Computed values

compound	symmetry	system	functional	remark	result	observed
CrTiNbN3	P-3m1	P-3m1 ordering, 0% unlike pairs	PET-OMat-S (machine-learned potential)	-	formation energy -1.0 eV/atom	-
rutile SnO2	-	biaxially strained by +3% in the (001) plane	HSE06@PBE	-	computed band gap 2.7 eV	SnO2 (P42/mnm): band gap 3.5 eV (n-type electrode)
HgZnSSe	R3m	biaxially strained by +3% in the (0001) plane	DFT-PBE	-	lattice constant a 4.229 Å; lattice constant c 20.20 Å; density 6.002 g/cm³; mean distance to the nearest neighbour 2.507 Å; shortest distance from Se to its first shell of neighbours 2.468 Å; longest distance from Se to its first shell of neighbours 2.670 Å	-
diamond cubic Si	Fd-3m	-	WC	-	shear modulus (Hill average) 61.52 GPa; Young's modulus (Hill average) 151.5 GPa; elastic constant C11 156.7 GPa; elastic constant C12 62.64 GPa; elastic constant C44 73.62 GPa	shear modulus 66.6 GPa (isotropic aggregate from single-crystal elastic constants), Young's modulus 169 GPa (diamond, 298 K, in the (111) plane), C11 166 GPa (diamond, ultrasonic wave propagation), C12 63.9 GPa (diamond, single crystal, pure), C44 79 GPa (298 K)
In2GaS3	Immm	+1.5% biaxial strain in the (001) plane, other dimensions held	DFT-PBEsol	-	density of states within about 0.2 eV of the Fermi level 0.311 states/eV per atom	-
MnWO4	P2/c	biaxially strained by +3% in the (100) plane	SevenNet-0 (machine-learned potential)	-	energy relative to the unstrained cell 11.50 meV/atom; mean in-plane stress, positive in tension 4.962 GPa	-
KBiO2	R-3m	-	DFT-PBEsol	-	mean electron effective mass 0.34 m_e	-
SnCuO2	P4mm	-	rev-vdW-DF2	-	mean Fermi velocity 4.338 10⁵ m/s	-
Sc3Ga2AlN6	Cm	biaxially strained by +0.8% in the (100) plane	DFT-PBEsol	-	hole mass (harmonic mean over directions) 0.784 m_e	-
AuAl	Cmmm	-	DFT-r2SCAN	-	formation energy -0.3 eV/atom	AuAl (β): formation enthalpy -0.401 eV/atom
ScTaO4	I4_1md	-	DFT-r2SCAN	-	hole mass (harmonic mean over directions) 2.218 m_e	-
CdTe2	Pa-3	-	DFT (LDA)	doubtful: the gap is so narrow that the bands may be inverted	hole mass (harmonic mean over directions) 0.259 m_e	-